Computed values

Formula & Symmetry & System & Method & Remark & V/N [Å3/atom] & expt. \\
\hline
PuGaSn & P6/mmm, no. 191 & 1 + 1 superlattice & PET-OMat-S (machine-learned potential) & - & 23.6 & - \\
Ba$_{3}$Sr$_{3}$Sn$_{2}$O$_{2}$ & R$\bar{3}$m, no. 166 & 2 + 2 superlattice & DFT (r2SCAN) & - & 30.0 & - \\
LaCuAuGaGe & P$\bar{4}$m2, no. 115 & 2 + 2 superlattice & DFT (r2SCAN) & - & 19.6 & - \\
Ta2Mo3W3 & Pmmm & 1 + 1 superlattice & EAM (force field) & - & 16.3 & - \\
1T-niobium disulfide & - & - & rev-vdW-DF2 & - & 18.9 & - \\
CoNiAu2Cu2In2 & P-4m2 & 1 + 1 superlattice & DFT-PBEsol & not the ground state & 14.5 & - \\
Zn$_{2}$SSe & I$\bar{4}$2d, no. 122 & - & PET-OMat-S (machine-learned potential) & - & 21.8 & - \\
Ir$_{2}$SnGe & Pmma, no. 51 & 1 + 1 superlattice & DFT (r2SCAN) & - & 18.0 & - \\
SrCuSi2 & Cmcm & - & MACE-MPA-0 (machine-learned potential) & - & 19.4 & - \\
YGaCO & P6$_{3}$mc, no. 186 & - & MACE-MPA-0 (machine-learned potential) & - & 13.7 & - \\
PdAuNiSn$_{2}$ & P3m1, no. 156 & - & PET-OMat-S (machine-learned potential) & - & 18.9 & - \\
NbMnNi$_{2}$ & I4/mmm, no. 139 & - & DFT (r2SCAN) & - & 12.8 & - \\
Zr4RhAg & Cmmm & - & DFT-PBEsol & - & 19.5 & - \\
Sn$_{2}$Sb$_{2}$O$_{4}$ICl & Amm2, no. 38 & - & MACE-MPA-0 (machine-learned potential) & - & 20.9 & - \\
2H-silver & - & - & DFT (r2SCAN) & - & 17.3 & volume 17.81 Å³/atom (diffraction) \\
Pd$_{2}$AlCu & Pmmm, no. 47 & 3 + 3 superlattice & SevenNet-0 (machine-learned potential) & - & 14.1 & - \\
LiYbAg2SbP & P3m1 & 1 + 1 superlattice & PET-OMat-S (machine-learned potential) & - & 19.6 & - \\
TaCo$_{2}$ & Cmmm, no. 65 & - & DFT (r2SCAN) & - & 12.4 & TaCo2 (Fd-3m): volume 12.59 Å³/atom (diffraction) \\
CoSeS & Pmn2$_{1}$, no. 31 & - & MACE-MPA-0 (machine-learned potential) & - & 15.4 & - \\
Zr3GaC & Cmcm & - & SevenNet-0 (machine-learned potential) & - & 18.0 & - \\
V$_{10}$PtRh & Pmma, no. 51 & 2 + 2 superlattice & hybrid DFT (HSE06) & - & 13.1 & - \\
V$_{2}$RuPt & Pmmm, no. 47 & 4 + 4 superlattice & DFT-PBEsol & - & 13.5 & - \\
GeInBiSe & P3m1, no. 156 & - & r2SCAN+D3(BJ) & - & 30.4 & - \\
hcp ruthenium & P6$_{3}$/mmc, no. 194 & - & DFT-PBEsol & - & 13.3 & volume 13.57 Å³/atom (diffraction) \\